Simulation summary

tetragonal stannous fluoride (P4₂/mnm) / PBEsol / formation energy -2.19 eV per atom [experimental value: SnF2 (C2/c): formation enthalpy = -672.1 kJ/mol, or -2.322 eV per atom (at 298 K, by solution calorimetry)]
SnGeGaSb3S8 (Pm) / r2SCAN (remark: doubtful: it includes the strain energy of another functional's geometry) / formation energy -0.23 eV per atom
tetragonal ZnGeO₂ (P4/nmm) / vdW-DF-C09 (remark: doubtful: it includes the strain energy of another functional's geometry) / formation energy -1.26 eV per atom
Ge3Br2I4 (P-3m1) / rSCAN (remark: doubtful: it includes the strain energy of another functional's geometry) / formation energy -0.53 eV per atom
tetragonal ordered RbCl₀.₅Br₀.₅ (P4mm) / rSCAN (remark: doubtful: it includes the strain energy of another functional's geometry) / formation energy -2.09 eV per atom
hexagonal ordered W₀.₅Mo₀.₅Rh₃ (P6̄m2) / PBEsol / formation energy -0.29 eV per atom
C54 titanium digermanide / PBE / formation energy -0.42 eV per atom
tetragonal ZrCoSi₂ (P4/mmm) / PBE / formation energy -0.40 eV per atom
orthorhombic YSc₂F₉ (Cmmm) / PBEsol / formation energy -4.00 eV per atom
rhombohedral La₂NiZnO₆ (R3̄) / LAK (remark: doubtful: it includes the strain energy of another functional's geometry) / formation energy -2.66 eV per atom
monoclinic NaLi₂F₃ (P2₁/m) / PBE+D4 (remark: doubtful: it includes the strain energy of another functional's geometry) / formation energy -2.88 eV per atom
hexagonal Mg₂ZnO₃ (P6̄m2) / optB86b-vdW / formation energy -2.45 eV per atom
WMoTe4 (P-6m2) / rVV10 / formation energy -0.08 eV per atom
cubic CoRu (Pm3̄m) / PBE / formation energy 0.34 eV per atom
tetragonal Ru₂Ni (P4/nmm) / r2SCAN / formation energy 0.14 eV per atom
monoclinic Co₃Ni₃GeSi₂ (Pm) / MACE-MPA-0 (machine-learned potential) / formation energy -0.37 eV per atom
rhombohedral Mg₂PCl (R3m) / RPBE (remark: doubtful: it includes the strain energy of another functional's geometry) / formation energy -0.82 eV per atom
hexagonal zinc sulfide (P6₃mc), started as P63mc (form 1) / optB88-vdW (remark: doubtful: it includes the strain energy of another functional's geometry) / formation energy -0.98 eV per atom [experimental value: ZnS (phase not stated): formation enthalpy = -205.98 kJ/mol (298.15 K)]
rhombohedral SnPbSeTe (R3m) / rVV10 / formation energy -0.43 eV per atom
triclinic ordered PtSe₀.₅Te₁.₅ (P1̄) / r2SCAN (remark: doubtful: it includes the strain energy of another functional's geometry) / formation energy -0.41 eV per atom
cubic K₂AgGaF₆ (Fm3̄m) / LDA (remark: doubtful: it includes the strain energy of another functional's geometry) / formation energy -2.77 eV per atom
hexagonal Ru₂GeO (P6̄m2) / LDA (remark: doubtful: it includes the strain energy of another functional's geometry) / formation energy -0.14 eV per atom
InGaTe2 (P3m1) / PET-MAD-S 1.6 (machine-learned potential) (remark: doubtful: it includes the strain energy of another functional's geometry) / formation energy -0.46 eV per atom
monoclinic GeBiSbSe₄ (Cm) / rev-vdW-DF2 / formation energy -0.29 eV per atom
AuBiS2 (Amm2) / vdW-DF-C09 / formation energy -0.18 eV per atom
monoclinic Ru₂Pd₂Si₃Ge (Pm) / LDA (remark: doubtful: it includes the strain energy of another functional's geometry) / formation energy -0.59 eV per atom
Pt4GeSi3 (Cmc21) / AM05 / formation energy -0.69 eV per atom
trigonal ordered HgS₀.₇₅Se₀.₂₅ (P3m1) / revPBE+D3 / formation energy -0.14 eV per atom
Au3Cd2 (P-3m1) / PBE (remark: doubtful: it includes the strain energy of another functional's geometry) / formation energy -0.10 eV per atom
δ-WN (P-6m2) / PBEsol / formation energy -0.28 eV per atom [experimental value: formation enthalpy = -24.5 kJ/mol, or -0.127 eV/atom (δ, WC-type, 298 K)]
YTiAl2O6 (R3) / r2SCAN / formation energy -3.34 eV per atom
SnSiO3 (R32) / PBE / formation energy -1.57 eV per atom